Calculated properties

[HSE06] Ag5Sr (No. 216), at 2 GPa: volume = 20.9 Å³/atom; vs experimental value: Ag5Sr (P6/mmm) at ambient pressure: volume 21.47 Å³/atom (diffraction)
[rev-vdW-DF2] LaBi2O4Br (P4/mmm): volume = 18.5 Å³/atom
[HSE06] CaGa3 (Pm-3m): volume = 20.3 Å³/atom
[TPSS] Ti3NbPdPt (I4/mmm) (remark: doubtful: it includes the strain energy of another functional's geometry): mixing energy relative to Ti3NbPd2 and Ti3NbPt2 in the P4/mmm structure = -14.62 meV atom⁻¹
[mBEEF] Cd5Se3Te2 (R3m): volume = 31.7 Å³/atom
[SevenNet-0 (machine-learned potential)] Al4AsTe3 (No. 139): heat of formation = -0.14 eV/atom
[r²SCAN] AsBi2N (No. 123): lowest zone-center optical phonon frequency (negative if imaginary) = -280.9 1/cm
[PBEsol] InNY3 (No. 221), under biaxial strain of +2.25% in the (001) plane: volume = 22.3 Å³/atom
[r2SCAN+D3(BJ)] La2YLuO6 (P-6m2): average high-frequency dielectric constant = 3.409, orientationally averaged refractive index in the long-wavelength limit = 1.846, refractive index difference n_e − n_o = 0.233
[HSE06] Ge2SeTe (No. 160), under biaxial strain of +3% in the (0001) plane: computed E_g^dir = 1.376 eV
[PBEsol] CsF5K2Rb2 (No. 12), -1% uniaxial strain parallel to [001]: low-frequency dielectric constant = 7.7
[r²SCAN] AgO6Sb3 (No. 10): volume = 15.4 Å³/atom
[HSE06] LaNSbZn (No. 160): heat of formation = -0.76 eV/atom
[r²SCAN] Al2TeSe4 (I4/m), +1% biaxial strain in the (001) plane: a = 7.765 angstrom, cell parameter along the c axis = 6.347 angstrom, density = 4.317 g/cm³, mean nearest-neighbor separation = 2.473 angstrom, shortest bond length from Te to its first coordination sphere = 2.843 angstrom, maximum distance from Te to its first-shell neighbors = 2.843 angstrom
[PBEsol] CaMg4Si2Sn2Sr (No. 38): lowest zone-center optical phonon frequency (negative if imaginary) = 61.80 1/cm
[PBEsol] BaSrZnN2 (I4mm): lowest zone-center optical phonon frequency (negative if imaginary) = 92.47 1/cm, Tr(κ_L)/3 at room temperature = 2.357 W m-1 K-1, κ_lat ⊥ c at room temperature = 2.247 W m-1 K-1, c-axis κ_lat at room temperature = 2.579 W m-1 K-1, mean κ_lat of the monoisotopic crystal at room temperature = 2.373 W m-1 K-1